First-principles data

La2RhIn8 in P4/mmm by r²SCAN => high-frequency edge of the phonon DOS 177 1/cm, mean phonon frequency 103 1/cm, ΘD from the first moment of the phonon DOS 197 K, largest phonon DOS gap 0 1/cm, ZPVE 19.1 meV/atom, mass-specific isochoric heat capacity at 298 K 0.206 J/g·K
Mn3Ir in P63/mmc by r²SCAN => high-frequency edge of the phonon DOS 275 1/cm, mean phonon frequency 171 1/cm, ΘD from the first moment of the phonon DOS 328 K, largest phonon DOS gap 0 1/cm, ZPVE 31.8 meV/atom, mass-specific isochoric heat capacity at 298 K 0.263 J/g·K
pyroxene-type BiGaO3 by r²SCAN => high-frequency edge of the phonon DOS 738 1/cm, mean phonon frequency 317 1/cm, ΘD from the first moment of the phonon DOS 609 K, largest phonon DOS gap 45 1/cm, ZPVE 59.0 meV/atom, mass-specific isochoric heat capacity at 298 K 0.304 J/g·K
MgW4O12 in P-42m by r2SCAN+U (remark: has imaginary modes; may be too low, without LO-TO splitting) => high-frequency edge of the phonon DOS 921 1/cm
Cd5TeS4 in I-4m2 by r2SCAN+rVV10 => high-frequency edge of the phonon DOS 294 1/cm, highest longitudinal-optic mode frequency at the Brillouin zone centre 287 1/cm
Sr3Ta2O8 in C2/c by r²SCAN => high-frequency edge of the phonon DOS 778 1/cm, highest longitudinal-optic mode frequency at the Brillouin zone centre 778 1/cm, mean phonon frequency 331 1/cm, ΘD from the first moment of the phonon DOS 635 K, largest phonon DOS gap 23 1/cm, ZPVE 61.6 meV/atom
Nb4VS8 in P63/mmc by r²SCAN => high-frequency edge of the phonon DOS 415 1/cm, mean phonon frequency 269 1/cm, ΘD from the first moment of the phonon DOS 516 K, largest phonon DOS gap 22 1/cm, ZPVE 50.0 meV/atom, mass-specific isochoric heat capacity at 298 K 0.411 J/g·K
alpha-trilithium borate by r²SCAN => high-frequency edge of the phonon DOS 1403 1/cm, highest longitudinal-optic mode frequency at the Brillouin zone centre 1403 1/cm, mean phonon frequency 521 1/cm, ΘD from the first moment of the phonon DOS 999 K, largest phonon DOS gap 270 1/cm, ZPVE 96.8 meV/atom
Sr2Cu2ZnO2S2 in I4/mmm by r²SCAN => high-frequency edge of the phonon DOS 633 1/cm, highest longitudinal-optic mode frequency at the Brillouin zone centre 566 1/cm, mean phonon frequency 197 1/cm, ΘD from the first moment of the phonon DOS 379 K, largest phonon DOS gap 0 1/cm, ZPVE 36.7 meV/atom
Cu3NbSe3S in R3m by r²SCAN => high-frequency edge of the phonon DOS 423 1/cm, highest longitudinal-optic mode frequency at the Brillouin zone centre 423 1/cm, mean phonon frequency 172 1/cm, ΘD from the first moment of the phonon DOS 331 K, largest phonon DOS gap 89 1/cm, ZPVE 32.1 meV/atom
BaCe2O4 in Pnma by r2SCAN+U => high-frequency edge of the phonon DOS 542 1/cm, highest longitudinal-optic mode frequency at the Brillouin zone centre 542 1/cm, mean phonon frequency 228 1/cm, ΘD from the first moment of the phonon DOS 437 K, largest phonon DOS gap 31 1/cm, ZPVE 42.3 meV/atom
PdAu2O4 in P4/ncc by r²SCAN (remark: may be too low, without LO-TO splitting) => high-frequency edge of the phonon DOS 649 1/cm
Sr2ScZrO6 in C2/m by r²SCAN (remark: has imaginary modes; may be too low, without LO-TO splitting) => high-frequency edge of the phonon DOS 750 1/cm
SrBr2 in Pnma by r2SCAN+rVV10 => high-frequency edge of the phonon DOS 184 1/cm, highest longitudinal-optic mode frequency at the Brillouin zone centre 184 1/cm, mean phonon frequency 101 1/cm, ΘD from the first moment of the phonon DOS 193 K, largest phonon DOS gap 0 1/cm, ZPVE 18.7 meV/atom
kesterite CZGeSe by r²SCAN => high-frequency edge of the phonon DOS 269 1/cm, highest longitudinal-optic mode frequency at the Brillouin zone centre 265 1/cm, mean phonon frequency 152 1/cm, ΘD from the first moment of the phonon DOS 292 K, largest phonon DOS gap 20 1/cm, ZPVE 28.3 meV/atom; vs expt.: Cu2ZnGeSe4 (I-42m): Debye temperature = 260 K (polycrystal, from elastic constants, from ultrasonic pulse-echo speeds of sound)
Y3Ag2Al7 in R-3m by r²SCAN => high-frequency edge of the phonon DOS 407 1/cm, mean phonon frequency 199 1/cm, ΘD from the first moment of the phonon DOS 381 K, largest phonon DOS gap 15 1/cm, ZPVE 37.0 meV/atom, mass-specific isochoric heat capacity at 298 K 0.409 J/g·K